Calculated properties

MgZnGe₂O₆ in Cm, no. 8 | DFT-PBEsol | average electron effective mass: 0.29 m_e
AuLi₂AsTe₄ in P4̄2m, no. 111, -1.6% equibiaxial strain in (110) | revPBE | mean density of states in a window of roughly ±0.2 eV centred on EF: 0.374 states/eV per atom
AlB2P3 in Cmcm | rev-vdW-DF2 | formation energy: 0.09 eV/atom
Sc2Zn3Sb4 in P-43m, at 1 GPa | DFT-PBEsol | volume: 27.6 A^3/atom
Sr₂HfMnO₆ in P4/mmm, no. 123 | PW91 (remark: not the ground state; doubtful: it includes the strain energy of another functional's geometry) | formation energy: -2.94 eV/atom
monoclinic caustic soda | PET-OMat-S (machine-learned potential) | volume: 11.3 A^3/atom [expt.: volume = 10.98 Å³/atom (diffraction)]
Mn₂ZrTiO₆ in R3, no. 146 | MACE-MPA-0 (machine-learned potential) | elastic tensor component C44: 41.74 GPa | Poisson's ratio (Hill): 0.352 | polycrystalline longitudinal sound velocity: 6.774 km s⁻¹ | polycrystalline transverse sound velocity: 3.233 km s⁻¹ | Debye temperature (elastic): 469.9 K
NbTi₂W₃N₆ in P3m1, no. 156, P = 7.5 GPa | DFT-PBE | mean density of states in a window of roughly ±0.4 eV centred on EF: 0.398 states/eV per atom
CdZn₃SeTe₃ in P3m1, no. 156 | DFT-PBEsol | formation energy: -0.41 eV/atom
LiLa₄CrO₈ in Cmmm, no. 65 | PBE+U | volume: 13.4 A^3/atom
Rb₂AgNiF₆ in Fm3̄m, no. 225 | PBE+U | total magnetic moment per atom: 0.10 μB/atom
HfVS₄ in P4̄m2, no. 115 | DFT-PBEsol | mean density of states in a window of roughly ±0.2 eV centred on EF: 0.532 states/eV per atom | near-EF spin polarization: 87.25 % | largest single-site spin moment (m_max): 1.242 μB
RbSnI3 in Pm-3m | RPBE | volume: 52.8 A^3/atom [expt.: RbSnI3 (Pnma): volume = 41.84 Å³/atom (diffraction)]
VTa₂NbC₄ in Pmm2, no. 25, uniaxially strained by -0.75% along [100] | DFT-PBEsol | strain energy: 0.957 meV/atom | stress along the uniaxial loading direction (positive for tension): -3.697 GPa
MnFe₇ in Cmmm, no. 65 | RPBE (remark: doubtful: it includes the strain energy of another functional's geometry) | formation energy: 0.12 eV/atom
YGa₂N₃ in P3̄m1, no. 164 | PET-OMAD-S (machine-learned potential) | lowest optical-branch frequency at the BZ center (negative for an imaginary mode): -131.8 cm⁻¹